DFT results

Q: What does r2SCAN give for rhombohedral Sn₂NaAs₂ (space group R3̄m, no. 166) (+1.2% axial strain in the [11̄00] direction)?
A: The calculated band-gap energy is 0.00 eV.
In experiments on unstrained Sn2NaAs2 (R-3m), the band gap is 0 eV (metallic, no gap).

Q: What does PBE give for orthorhombic Al₄PAs₃ (space group Pmm2, no. 25) (under biaxial strain of +2.25% in the (001) plane)?
A: The calculated band-gap energy is 1.27 eV.

Task: estimate the GW (G₀W₀@PBE) result for zinc-blende hafnium monocarbide (remark: doubtful: the step to a band edge, which was taken from another method's bands, may not hold here).
Answer: calculated band-gap energy 0.69 eV

Q: What does PBEsol give for orthorhombic AlGa₃As₄ (space group Amm2, no. 38)?
A: The calculated band-gap energy is 0.43 eV.
Experiment gives Ga0.75Al0.25As (alloy, F-43m) a band gap of 1.81 eV (film, 300 K, direct, reflectivity).

Task: estimate the r2SCAN result for monoclinic Pb₂Se₂VO₈Cl (space group P2₁, no. 4).
Answer: calculated band-gap energy 1.54 eV
Measurements on Pb2Se2VO8Cl (monoclinic) find a band gap of 2.41 eV.

Q: What does PBE give for trigonal BaGeMoO₆ (space group P312, no. 149)?
A: The calculated band-gap energy is 1.65 eV.

Q: What does PBEsol give for orthorhombic HfTiO₄ (space group Pnc2, no. 30) (constrained to the SnHfO₄ lattice)?
A: The calculated band-gap energy is 2.82 eV.
When HfTiO4 (orthorhombic, Pbcn) is measured, the optical gap is 3.42 eV (nanostructure, nanocrystalline sputtered film, allowed indirect transition, optical transmission).

Task: estimate the PBE0 result for NaCl-type silver(I) iodide.
Answer: calculated band-gap energy 2.09 eV
Measurements on AgI (cubic) find a band gap of 2.8 eV.

Q: What does r2SCAN give for monoclinic WSnO₅ (space group Pm, no. 6) (at a pressure of 5 GPa)?
A: The calculated band-gap energy is 1.95 eV.

Task: estimate the LDA result for cubic perovskite BTO.
Answer: calculated band-gap energy 1.67 eV
When it is measured, the band gap is 3.41 eV (thermal gap from high-temperature equilibrium conductivity (above 600 C), conductivity minimum vs PO2).

Q: What does PBE0@PBE give for Ge2CO2 (space group I-4m2) (+1% biaxial strain in the (001) plane)?
A: The calculated band-gap energy is 3.41 eV.

Task: estimate the SCAN result for rhombohedral Sc₄Y₃N₇ (space group R3̄m, no. 166) (R3̄m-type order, 14% pairs of dissimilar atoms).
Answer: calculated band-gap energy 0.34 eV

Q: What does GLLB-SC give for a 2D form of InScS₃?
A: The calculated band-gap energy is 2.47 eV.

Q: What does PBE give for TiNbAl4 (space group P2)?
A: The calculated band-gap energy is 0.00 eV.

Task: estimate the GW (G₀W₀@PBE) result for rhombohedral TiSiC₂ (space group R3m, no. 160).
Answer: calculated band-gap energy 1.78 eV

Task: estimate the vdW-DF-cx result for rhombohedral Cd₂I₃Cl (space group R3̄m, no. 166) (under biaxial strain of -0.8% in the (0001) plane).
Answer: calculated band-gap energy 1.85 eV